GeCrTe3, sheet
functional: LDA
remark: doubtful: the gap is so narrow that the bands may be inverted
electron effective mass: 0.73 m_e

CaSe (Fm-3m), on the lattice of CaS
functional: PBE
calculated min. direct gap: 2.773 eV
lab value: unstrained CaSe (Fm-3m): smallest direct gap 4.9 eV

strontium manganese arsenide (SrMn2As2) (P-3m1)
functional: PBE
a-axis lattice constant: 4.221 Å
unit-cell edge length c: 7.283 Å
mass density: 5.132 g/cm^3
mean nearest-neighbour (NN) spacing: 2.582 Å
shortest Sr–X distance (X in the first shell): 3.159 Å
longest Sr–X distance (X = first-shell neighbor): 3.159 Å
lab value: a = 4.296, c = 7.3 Å (trigonal CaAl2Si2-type, 300 K, hexagonal setting, powder XRD Rietveld)

lanthanum yttrium nitride (La3YN) (Pm-3m), using the La3InN cell parameters
functional: PBEsol
calculated energy gap: 0.0 eV

CaCl2-type PtO2
functional: LDA
remark: doubtful: it includes the strain energy of another functional's geometry
ΔE relative to the rutile structure: -41.90 meV atom⁻¹

Pt3TeO6 (R3)
functional: PET-OMat-S (machine-learned potential)
atomic volume: 14 Å³ per atom

gamma′-Ni3Ga
functional: RPBE
N(E) within ~0.2 eV of EF: 0.920 states/eV per atom
mean Fermi velocity ⟨vF⟩: 2.306 10⁵ m/s
spin polarization ratio near the Fermi energy: -52.79 %
largest single-site spin moment (m_max): 0.306 Bohr magnetons

strontium zirconium titanium oxide (Sr2ZrTiO6) (Pmm2), pressurized to 6 GPa
functional: r2SCAN
calculated min. direct gap: 3.087 eV

molybdenum palladium germanide (MoPdGe) (P4/nmm)
functional: PBEsol
atomic volume: 16 Å³ per atom

cobalt nickel silicide (CoNi4Si10) (Immm), uniaxial strain ε = +2% along [001]
functional: PBE
N(E) within ~0.4 eV of EF: 0.240 states/eV per atom
E_strained − E_unstrained: 2.395 meV atom⁻¹
stress along the uniaxial loading direction (positive for tension): 3.121 GPa

indium sulfide (InS), sheet, biaxial strain ε∥ = +2.4%
functional: revTPSS
calculated min. direct gap: 1.778 eV

Li-Ca-Mg compound LiCaMg2 (P4/mmm)
functional: PBE
lowest Γ-point phonon frequency excluding acoustic modes (imaginary reported as negative): 143.2 cm^-1

tetragonal BaTiO3 (P4mm), -1.2% biaxial strain in the (110) plane
functional: rigid-ion Morse (force field)
remark: doubtful
atomic volume: 13 Å³ per atom
lab value: unstrained BaTiO3 (P4mm): volume 12.86 Å³/atom (diffraction)

ZrPtS4 (P2/m), +1.5% biaxial strain in the (100) plane
functional: r²SCAN+D3(BJ)
electron effective mass: 0.46 m_e

tetragonal perovskite SrZrO3
functional: GLLB-SC
electron effective mass: 0.77 m_e

barium yttrium copper oxide (BaY2CuO5) (Immm)
functional: r2SCAN
remark: doubtful
N(E) within ~0.2 eV of EF: 0.095 states/eV per atom

ZrV2TaSi8 (C222)
functional: r2SCAN
mass density: 5.873 g/cm^3
mean nearest-neighbour (NN) spacing: 2.526 Å
a-axis lattice constant: 4.736 Å
b: 8.581 Å
unit-cell edge length c: 8.330 Å
mean bond length between the V site and its 14 nearest neighbours: 2.833 Å

KZn4AsO3 (P-6m2)
functional: PBE
mass density: 4.570 g/cm^3
mean nearest-neighbour (NN) spacing: 2.122 Å
a-axis lattice constant: 6.492 Å
unit-cell edge length c: 4.217 Å
mean bond length between the As site and its 6 nearest neighbours: 2.668 Å

hexagonal YAlO3 (P63/mmc), -2.4% uniaxial strain along [1-100]
functional: HSE06@PBE
calculated energy gap: 5.5 eV

W2MoGeSi5 (Cm), +3% biaxial strain parallel to (100), zero out-of-plane strain
functional: r2SCAN
N(E) within ~0.2 eV of EF: 0.094 states/eV per atom
E_strained − E_unstrained: 40.78 meV atom⁻¹
average in-plane normal stress (+ tensile, − compressive): 14.84 GPa

HfMoN2 (P-6m2)
functional: PET-OMAD-S (machine-learned potential)
formation energy: -1.1 eV atom⁻¹

copper scandium gallium oxide (Cu2Sc3GaO8) (R-3m), (11-20) in-plane biaxial strain of +3%
functional: PBE
unit-cell edge length c: 15.22 Å
mass density: 4.472 g/cm^3
mean nearest-neighbour (NN) spacing: 2.038 Å
shortest Cu–X distance (X in the first shell): 2.012 Å
longest Cu–X distance (X = first-shell neighbor): 2.237 Å
strain perpendicular to the (11-20) plane: -2.727 %

La2Au2SnAs (P-6m2), -3% biaxial strain in the (0001) plane, other dimensions held
functional: PBEsol
N(E) within ~0.2 eV of EF: 0.874 states/eV per atom

molybdenum carbide (MoC) (F-43m)
functional: PBEsol
mass density: 7.168 g/cm^3
mean nearest-neighbour (NN) spacing: 2.010 Å
a-axis lattice constant: 4.642 Å
mean bond length between the Mo site and its 4 nearest neighbours: 2.010 Å
lab value: MoC (hexagonal): density 9.06 g/cm³